EAM (force field) run on Mg2PdAl (space group P4/mmm), -3.6% uniaxial strain along [100] finished: mean atomic volume = 18.5 Å³ per atom
PBEsol run on AlIn2GaP3Sb (space group Pm), -0.8% biaxial strain in the (001) plane finished: computed E_g (direct) = 0.362 eV
SevenNet-l3i5 (machine-learned potential) run on AgCu2SbSe4 (space group I-42m, no. 121) finished: mean atomic volume = 24.9 Å³ per atom
WC run on barium chromium sulfide BaCrS2 (space group P4/nmm, no. 129), +−+− spin arrangement finished: highest spin magnetic moment among all atomic sites = 3.483 Bohr magnetons, E − E(FM start) = -4.955 meV per Cr atom
r2SCAN+D3(BJ) run on C2MgN2Se2 (space group P21/c, no. 14), P = 4.5 GPa finished: mean atomic volume = 16.2 Å³ per atom
r2SCAN run on TiRuRhAl intermetallic (space group F-43m, no. 216), (110) in-plane biaxial strain of -1.2% finished: D_calc = 8.491 g/cc, average nearest-neighbor distance = 2.588 Å, min. Ti–1NN distance = 2.587 Å, longest Ti bond length in the first coordination shell = 2.626 Å, strain perpendicular to the (110) plane = 0.837 %
LAK run on CdAlNO (space group Pmc21, no. 26) finished: computed bandgap energy = 1.42 eV
r2SCAN run on C14H18Br2At2N2 (space group P-1, no. 2) finished: computed E_g (direct) = 2.720 eV
HSE06 run on ZnV2O4 (space group I41/amd), at 6 GPa finished: total magnetic moment per atom = 0.00 μB per atom
PBEsol run on Nb6PdGa intermetallic (space group R-3, no. 148) finished: mean atomic volume = 16.8 Å³ per atom
r2SCAN+D3(BJ) run on GeH3BrClF (space group Pnma, no. 62) finished: lowest zone-center optical phonon frequency (negative if imaginary) = 15.55 cm-1
HSE06 run on Sc5PdGe4 (space group P4/mmm) finished: bulk modulus = 90 GPa
MS-B86bl run on cesium vanadium chloride CsVCl6 (space group F-43m, no. 216) finished: ΔH_f = -1.24 eV per atom
PBEsol run on CuBSSe (space group Cc, no. 9), +1.6% biaxial (100) strain at constant perpendicular cell length finished: m_e* = 0.43 m_e
r2SCAN run on Sr4In6O12S (space group I-43m, no. 217) finished: D_calc = 4.070 g/cc, average nearest-neighbor distance = 2.152 Å, unit-cell parameter a = 10.10 Å, average of the 4 shortest interatomic distances from the In site = 2.053 Å
PBEsol run on NiVO3 (space group R-3) (remark: doubtful) finished: mean atomic volume = 9.3 Å³ per atom
HSE06 run on Ni4BPb (space group P4/mmm, no. 123) finished: mean atomic volume = 12.7 Å³ per atom
PET-OMat-S (machine-learned potential) run on AgPd2Sn4 intermetallic (space group R-3m, no. 166) finished: mean atomic volume = 22.9 Å³ per atom
HSE06 run on cesium cadmium cobalt hydride CsCdCoH6 (space group P312, no. 149), P = 12 GPa finished: mean atomic volume = 11.0 Å³ per atom
PET-OMat-S (machine-learned potential) run on lutetium scandium telluride LuScTe2 (space group P-3m1, no. 164) finished: ΔH_f = -1.14 eV per atom
PET-OMat-S (machine-learned potential) run on Ga4AlN2P3 (space group R3m) finished: Hill-averaged shear modulus G_H = 54.19 GPa, Hill Young's modulus E_H = 136.8 GPa, elastic constant C11 = 164.5 GPa, elastic constant C12 = 57.61 GPa, elastic constant C13 = 51.23 GPa, elastic constant C33 = 220.7 GPa
rev-vdW-DF2 run on skippenite (Bi2Se2Te) finished: computed bandgap energy = 0.52 eV; vs experiment: Bi2Se2Te (alloy, R-3m): band gap = 0.25 eV (ARPES at 10-80 K)
r2SCAN run on ordered LaP0.5As0.5 (space group P4/mmm, no. 123) finished: unit-cell parameter a = 4.337 Å, lattice parameter c = 6.133 Å, D_calc = 5.524 g/cc, average nearest-neighbor distance = 3.066 Å
PET-OMat-S (machine-learned potential) run on Hf3Rh2PdAl3 intermetallic (space group P-62m, no. 189) finished: mean atomic volume = 17.2 Å³ per atom
TM run on In4Bi intermetallic (space group P-3m1, no. 164) (remark: doubtful) finished: DOS near E_F (about ±0.2 eV) = 0.441 states/eV per atom
MS2 run on PdTeBr (space group C2/m, no. 12) (remark: doubtful: it includes the strain energy of another functional's geometry) finished: ΔH_f = -0.40 eV per atom
MACE-MPA-0 (machine-learned potential) run on BaPbHfNbO6 (space group P4/nmm, no. 129) finished: highest phonon frequency at q = 0 for the cell used in the calculation = 679.4 cm-1, relative energy E_rel (reference: F-43m ordering) = -1.435 meV atom⁻¹
PBEsol run on Co3C (space group R-3c) finished: ΔH_f = 0.07 eV per atom; vs experiment: Co3C (Pnma): formation enthalpy = 3.95 kcal/mol (298 K)
HSE06 run on TiNi5 intermetallic (space group C2/m, no. 12) (remark: doubtful: it includes the strain energy of another functional's geometry) finished: E − E(Cmmm) = 14.69 meV atom⁻¹
PBEsol run on NbMoIr2Co4 intermetallic (space group Amm2, no. 38) (remark: without LO-TO splitting) finished: highest optical phonon frequency at Γ = 282 cm-1
LDA run on ThCr2Si2-type NpCo2Si2 finished: total magnetic moment per atom = 0.00 μB per atom
HSE06 run on magnesium beryllium cadmium telluride Mg2BeCd3Te6 (space group P3m1, no. 156), (0001) in-plane biaxial strain of -1% finished: m_e* = 0.15 m_e